First-principles data

crystal  space group  case  observed  theory  theoretical minimum direct band gap [eV]
ScBN2  R3m  -  -  r²SCAN+SOC  3.018
Al4PAs2Sb  Pmm2  -  -  HSE06@PBE  1.416
MgZnO2  P-4m2  under +1.5% shear between [100] and [001]  MgZnO2 (alloy, P63mc): band gap = 4.5 eV (film)  HSE06@PBE  3.588
Pb3ZrSn2O9  P-3m1  -  -  r²SCAN+rVV10  3.127
TiWO5  Pmn21  +2.25% shear strain between [010] and [001]  -  r2SCAN meta-GGA  1.827
GeAs2S4  Pnma  -  -  HSE06 hybrid DFT  1.645
6H-ZnS  P63mc  P63mc starting geometry (form 1)  band gap = 3.84 eV (6H)  r2SCAN meta-GGA  2.742
Ga8Te4Se3S  P3m1  -  -  HSE06@PBE  0.773